First-principles data

Within DFT (PBEsol), ZrHfPbBaO$_{6}$ [Pmmm, No. 47] ([010] axis strained uniaxially by +2%) is found to have an energy relative to the unstrained structure of 3.904 meV atom⁻¹ and a uniaxial stress (tension positive) of 4.353 GPa.

Cd$_{3}$PbS$_{4}$ [R3m, No. 160] was studied in r2SCAN meta-GGA, where its calculated energy gap equals 1.73 eV.

Within DFT-LDA, manganese sulfide [P6$_{3}$/mmc, No. 194] (6 GPa) (remark: doubtful) is found to have a Fermi-surface average of v$_{F}$ of 2.292 10⁵ m/s.

In experiments on AuZn (Pm-3m), the C11 is 147.4 GPa (single crystal, experiment) and the C12 is 133.9 GPa (single crystal, experiment). B2 AuZn [Pm-3m] was studied in DFT (PBEsol), where its electronic density of states near the Fermi level (within about 0.2 eV) equals 0.233 states/eV per atom, its Fermi-surface average of v$_{F}$ equals 15.22 10⁵ m/s, its polycrystalline shear modulus in the Voigt-Reuss-Hill approximation equals 23.64 GPa, its VRH Young's modulus equals 67.20 GPa, its elastic stiffness constant C$_{11}$ equals 148.8 GPa and its elastic stiffness constant C$_{12}$ equals 139.1 GPa.

ordered W$_{0.5}$Mo$_{0.5}$Te$_{2}$ [P2$_{1}$/m, No. 11] was studied in PBE+D3(BJ), where its cell parameter a equals 6.297 Å, its cell parameter along the b axis equals 3.484 Å, its unit-cell edge length c equals 13.41 Å, its calculated density equals 8.938 g/cm³, its average nearest-neighbor distance equals 2.737 Å and its angle β between the conventional lattice vectors a and c equals 93.51 °.

ordered GaP$_{0.25}$As$_{0.5}$Sb$_{0.25}$ [Pm, No. 6] was studied in DFT (PBEsol), where its cell volume per atom equals 23.4 Å3/atom.

A 2D sheet of ordered InTe$_{0.5}$Se$_{0.25}$S$_{0.25}$ (uniaxial Δa/a$_{0}$ = +1.5% at fixed transverse dimensions, with a the shortest lattice vector) was studied in HSE06@PBE, where its calculated E$_{g}$^dir equals 1.551 eV.

A 2D sheet of cadmium iodide (+1.5% in-plane biaxial strain) was studied in HSE06 hybrid DFT, where its calculated energy gap equals 3.58 eV.

Within DFT (PBEsol), ordered InP$_{0.5}$As$_{0.5}$ [P$\bar{4}$m2, No. 115] ((001) biaxial strain, ε = -1.2%) is found to have an energy relative to the unstrained structure of 2.027 meV atom⁻¹ and an average in-plane stress (σ$_{xx}$ + σ$_{yy}$)/2 (tensile > 0) of -1.020 GPa.

Within EAM (force field), η2-CuAl [C2/m, No. 12] ([100] axis strained uniaxially by +1.6%) is found to have an energy relative to the unstrained structure of 2.116 meV atom⁻¹ and a uniaxial stress (tension positive) of 3.174 GPa.

Within r2SCAN meta-GGA, IrTaO$_{4}$ [P2$_{1}$/c, No. 14] is found to have a ΔH$_{f}$ of -1.94 eV/atom.

A 2D sheet of ordered Hf$_{0.5}$Ti$_{0.5}$NCl was studied in DFT (PBE) (remark: doubtful), where its VBM depth below vacuum equals 7.04 eV.